First-principles data

HSE06@PBE predicts that CaCdHg6S8 (No. 111) (external pressure of 2 GPa) has a calculated energy band gap of 1.1 eV. PBE0@PBE predicts that 2H-SiC (P63mc) (+0.75% biaxial strain in the (0001) plane) has a calculated energy band gap of 3.9 eV. Experimentally, unstrained SiC (2H, P63mc) has a band gap of 3.2 eV. HSE06@PBE gives vacancy-ordered double perovskite Rb2SnBr6 (Fm-3m) a calculated energy band gap of 2.3 eV. HSE06 hybrid DFT predicts that Ta2Se5 (No. 65) has a calculated energy band gap of 0.0 eV. HSE06@PBE gives ordered Ga0.5Al0.5N (No. 156) ((10-10) plane strained biaxially by -1.6%) a calculated energy band gap of 4.0 eV. AM05 predicts that MgTiS3 (No. 1) has a calculated energy band gap of 0.2 eV. HSE06@PBE gives Zn2HfSnO6 (No. 146) (-1% [0001] uniaxial strain) a calculated energy band gap of 4.3 eV. GW (G0W0 from PBE) gives rutile titanium(IV) oxide (under +1.5% shear between [001] and [100]) a calculated energy band gap of 3.1 eV. When unstrained TiO2 (rutile, P42/mnm) is measured, the band gap is 3.0 eV (bulk). HSEsol predicts that PbHgSeTe (No. 156) (remark: doubtful: the step to a band edge, which was taken from another method's bands, may not hold here) has a calculated energy band gap of 0.3 eV. vdW-DF2 predicts that RbBiRu2O6 (No. 123) has a calculated energy band gap of 0.0 eV. DFT-LDA predicts that 2H-tungsten(IV) selenide (No. 194) (under +1.5% shear between [1-100] and [0001]) has a calculated energy band gap of 0.8 eV. Experimentally, unstrained WSe2 (2H, P63/mmc) has a band gap of 1.2 eV. DFT (PBE) predicts that Ba2ScTaO6 (No. 38) (+1% uniaxial deformation along [010], cell otherwise fixed) has a calculated energy band gap of 1.7 eV. As measured, unstrained Ba2ScTaO6 (Fm-3m) has a band gap of 4.66 eV (powder, diffuse reflectance).